Task: estimate the HSE06 result for Li incorporated on the Au sublattice (Li_{Au}) in AuNb6Ru [Pm-3] (1 in 4).
Answer: density of states N(E) averaged over approximately E_F ± 0.4 eV 0.573 states/eV per atom

Q: What does EAM (force field) give for Ag3Pt [R-3m]?
A: The softest optical mode frequency at q = 0 (negative if unstable) is 46.03 1/cm.

Q: What does r2SCAN give for Al3As2GaSb2 [P3m1]?
A: The V/N is 26.1 Å³/atom.

Task: estimate the r2SCAN result for a neutral C vacancy (Vac_{C}) (next to 3 Ta and 3 V) in C4CrTa4V [R-3m] (40-atom cell).
Answer: mean radial displacement of the defect's first coordination shell (positive outward) 0.049 Å and maximum atomic displacement in the host lattice 0.101 Å

Q: What does LDA give for the (11-20) PbTe surface [P63/mmc] (13.5 Å film) (remark: doubtful: it includes the strain energy of another functional's geometry)?
A: The surface formation energy is 0.48 J/m^2.

Task: estimate the HSE06+D3(BJ) result for Cd incorporated on the As sublattice (Cd_{As}) (site 1 of 4) in anorpiment (As2S3) [P-1] (1 in 16).
Answer: calculated largest gap near E_F 2.281 eV and calculated gap between the highest occupied and lowest unoccupied levels 0.000 eV
When undoped As2S3 (monoclinic alpha (orpiment), P21/c) is measured, the band gap is 2.7 eV (optical absorption).

Q: What does HSE06 give for a neutral O vacancy (V_{O}) (next to 1 P) in stillwellite-type BO5PPb (24-atom cell)?
A: The calculated largest gap near E_F is 4.598 eV and the calculated gap between the highest occupied and lowest unoccupied levels is 4.598 eV.

Task: estimate the PBEsol+DMFT result for Rh incorporated on the Sn sublattice (Rh_{Sn}) (6-fold site) in Pt2Sn3 [P63/mmc] (5.56% Rh).
Answer: largest long-lived d-shell local moment in the paramagnetic state 0.194 μ_B and maximum instantaneous local moment of a d shell 1.231 μ_B

Task: estimate the PBEsol result for GaMnRuTa [F-43m].
Answer: stiffness matrix element C12 188.8 GPa, stiffness matrix element C44 129.8 GPa, maximum local spin moment 0.909 μ_B, Poisson's ratio (Voigt–Reuss–Hill average) 0.308, longitudinal wave velocity of the polycrystalline aggregate 5.594 km s⁻¹ and polycrystalline transverse sound velocity 2.949 km s⁻¹

Q: What does PBEsol give for Ir incorporated on the Ti sublattice (Ir_{Ti}) in AlB2-type B2Ti [P6/mmm] (1 in 8)?
A: The density of states N(E) averaged over approximately E_F ± 0.4 eV is 0.237 states/eV per atom.

Task: estimate the r2SCAN result for Ti6Ga2Se [Fm-3m].
Answer: formation energy per atom -0.36 eV atom⁻¹

Task: estimate the r2SCAN result for the (111) Pd surface [Fm-3m] (8.9 Å film).
Answer: ⟨d_NN⟩ 2.760 Å, height difference between the highest and lowest nuclei in the film 6.768 Å and shortest nearest-neighbor distance 2.753 Å

Q: What does r2SCAN give for the (11-20) C2Ga2TaTi3 surface [P3m1] (6.1 Å film)?
A: The work function φ is 3.30 eV.

Q: What does PET-OMAD-S (machine-learned potential) give for AgAsSe [Pnma]?
A: The V/N is 25.0 Å³/atom.

Q: What does GAM give for the (10-10) GeNi4SiSr2 surface [P-3m1] (10.5 Å film) (remark: doubtful: it includes the strain energy of another functional's geometry)?
A: The surface formation energy is 1.21 J/m^2.

Task: estimate the r²SCAN+D3(BJ) result for MgMoO4 [C2/c] (remark: doubtful).
Answer: hole eff. mass (directional harmonic avg.) 1.460 m_e

Q: What does PET-MAD-S 1.6 (machine-learned potential) give for Pd8Au2Te [C2/m]?
A: The softest optical mode frequency at q = 0 (negative if unstable) is 65.51 1/cm.

Q: What does OFR2 give for Se incorporated on the Te sublattice (Se_{Te}) in Te2V3 [I4/mmm] (1 in 10) (remark: doubtful: it includes the strain energy of another functional's geometry)?
A: The substitutional energy is -0.80 eV.

Q: What does r²SCAN+D3(BJ)-ATM give for AgBaGa3 [I4mm]?
A: The formation energy per atom is -0.41 eV atom⁻¹.

Task: estimate the HSEsol result for cubic CTa.
Answer: density of states N(E) averaged over approximately E_F ± 0.4 eV 0.246 states/eV per atom

Task: estimate the MS1 result for S substituting for N in Ti4InGeN2 [P-6m2] (1 in 8).
Answer: density of states N(E) averaged over approximately E_F ± 0.4 eV 0.573 states/eV per atom

Q: What does MS-B86bl give for the (10-10) Al3CoNi2Zr3 surface [P-62m] (17.6 Å film) (remark: doubtful: it includes the strain energy of another functional's geometry)?
A: The surface formation energy is 2.14 J/m^2.

Q: What does SOGGA give for CaCuTeF [P4/nmm]?
A: The calculated band-gap energy is 1.56 eV.

Q: What does PBEsol+DMFT give for Co12NbTaW2 [Fmm2]?
A: The calculated band-gap energy is 0.00 eV.